Simulation summary

Task: estimate the DFT-r2SCAN result for AgGaSi3H2Br2Cl (C2/m).
Answer: net magnetization 0.00 μB per atom

Q: What does the study of doping limits (r²SCAN, against HSE06's band edges) give for Li2Ge3Te2O13 (P-3)?
A: The p-type Fermi level limit above E_v is 2.26 eV and the n-type Fermi-level limit below E_C is 0.75 eV.

Q: What does DFT-r2SCAN give for In3Ir(BO3)4 (P-1)?
A: The mean atomic volume is 10.2 A^3/atom.

Task: estimate the DFT-r2SCAN result for Hf5TiO12 (P1).
Answer: computed energy gap 4.09 eV

Q: What does r²SCAN+U give for TlBa4Mo5O20 (I4_1/a)?
A: The mean atomic volume is 16.3 A^3/atom.

Q: What does DFT-HSE06 give for CaY15NiIn15O48 (P1)?
A: The heat of formation is -2.55 eV atom⁻¹.

Task: estimate the DFT-r2SCAN result for Be2GeSiP4 (I-4).
Answer: density 2.95 g cm⁻³, ΔE vs. competing phases 0 meV/atom and atomisation energy per atom 4.11 eV atom⁻¹

Task: estimate the DFT-r2SCAN result for LuRh (Pm-3m).
Answer: heat of formation -1.02 eV atom⁻¹

Q: What does HSE06 with spin-orbit coupling give for La2BiO2 (Cmme)?
A: The computed energy gap is 0.00 eV.

Q: What does DFT-r2SCAN give for MgBe2Ga2N4 (P-3m1)?
A: The heat of formation is -0.86 eV atom⁻¹.

Task: estimate the DFT-r2SCAN result for Nb6Si5 (Ibam).
Answer: density 6.71 g cm⁻³, ΔE vs. competing phases 52 meV/atom, atomisation energy per atom 6.26 eV atom⁻¹ and DOS at E_F 0.51 per eV per atom

Q: What does DFT-r2SCAN give for Zn3InGaO6 (R3m)?
A: The computed energy gap is 1.56 eV.
Experimentally, Zn3InGaO6 (amorphous) has an optical gap of 2.95 eV (298 K, nominal target composition, film Zn content differs, Tauc plot).

Q: What does DFT-r2SCAN give for VNiB3 (I4_1/amd)?
A: The density is 6.03 g cm⁻³, the ΔE vs. competing phases is -3 meV/atom, the atomisation energy per atom is 6.15 eV atom⁻¹ and the DOS at E_F is 0.38 per eV per atom.

Task: estimate the r²SCAN+rVV10 result for MgTe (F-43m).
Answer: net magnetization 0.00 μB per atom

Q: What does DFT-r2SCAN give for LiTi3CN3 (Pm-3m)?
A: The bulk elastic modulus is 258 GPa.

Q: What does DFT-r2SCAN give for Li2GdSiO3N (Cm)?
A: The heat of formation is -2.50 eV atom⁻¹.

Task: estimate the DFT-r2SCAN result for Ti(CN2)2 (Pn-3m).
Answer: mean atomic volume 26.0 A^3/atom

Q: What does DFT-r2SCAN give for aragonite (CaCO3)?
A: The density is 2.97 g cm⁻³, the ΔE vs. competing phases is -223 meV/atom and the atomisation energy per atom is 6.08 eV atom⁻¹.
In the lab, it shows a density of 2.94 g/cm³ (aragonite, specific gravity). In the lab, CaCO3 (R-3c) shows a cohesive energy of 2849.3 kJ/mol (298.15 K, enthalpy of atomisation at 298 K).

Q: What does the study of doping limits (r²SCAN, against HSE06's band edges) give for TeO3 (Cmcm)?
A: The p-type Fermi level limit above E_v is 1.20 eV and the n-type Fermi-level limit below E_C is -2.14 eV.

Task: estimate the DFT-r2SCAN result for BiBO3 (R-3c).
Answer: computed smallest direct gap 3.78 eV

Task: estimate the DFT-r2SCAN result for NiRh2 (P6_3/mmc).
Answer: mean atomic volume 13.0 A^3/atom

Q: What does r²SCAN+rVV10 give for AlO(OH) (P21/m)?
A: The mean atomic volume is 7.8 A^3/atom.
As measured, AlO(OH) (Pnma) has a volume of 7.37 Å³/atom (diffraction).

Q: What does DFT-r2SCAN give for V9W3Fe4Sb2 (Imm2)?
A: The bulk elastic modulus is 137 GPa.

Q: What does DFT-r2SCAN give for the (114) surface of scheelite-type CaMoO4 (I4_1/a)?
A: The surface energy per unit area is 0.65 J/m².

Task: estimate the r²SCAN+U+rVV10 result for the (001) surface of brannerite-type ZnV2O6 (C2/m).
Answer: VBM depth below vacuum 7.00 eV

Q: What does DFT-HSE06 give for WMoSe4 (Pm)?
A: The computed energy gap is 1.47 eV.
Experiment gives Mo0.5W0.5Se2 (monolayer, P63/mmc) an optical gap of 1.57 eV (monolayer, 300 K, photoluminescence).

Q: What does DFT-r2SCAN give for MnRuTe4 (P2/m)?
A: The mean atomic volume is 25.2 A^3/atom.

Q: What does a learned potential, on a structure that the potential relaxed and DFT didn't give for Sr2WO6 (P21/c)?
A: The V_MLIP (MLIP-relaxed geometry, not DFT-relaxed) is 15.42 A^3/atom, the formation energy from a machine-learning potential on its own relaxed structure without DFT relaxation is -2.579 eV atom⁻¹ and the MLP-predicted formation energy with respect to competing phases for a structure relaxed by the MLP only, without DFT is 81 meV/atom.

Q: What does DFT-HSE06 give for MgNbO3 (P-1)?
A: The computed energy gap is 1.70 eV.

Task: estimate the DFT-r2SCAN result for Ba3Ru2O9 (R-3c).
Answer: shear modulus of elasticity 31 GPa and tensile modulus 83 GPa

Task: estimate the DFT-r2SCAN result for the (110) surface of Bi4Ti3O12 (I-43d).
Answer: VBM depth below vacuum 6.74 eV

Q: What does DFT-r2SCAN give for CaAg (Cmcm)?
A: The mean atomic volume is 26.8 A^3/atom.
As measured, CaAg (Cmcm) has a volume of 27.05 Å³/atom (diffraction).